{"compound": "CuNb2CS2", "space_group": "P3m1, #156", "system": "-1.5% equibiaxial strain in (11-20)", "method": "PBEsol", "V/N [Å3/atom]": 14.0}
{"compound": "C15 Co2Ti", "system": "+3% equibiaxial strain in (110)", "method": "r²SCAN", "V/N [Å3/atom]": 12.3, "experiment": "unstrained Co2Ti (Fd-3m): volume = 12.55 Å³/atom (diffraction)"}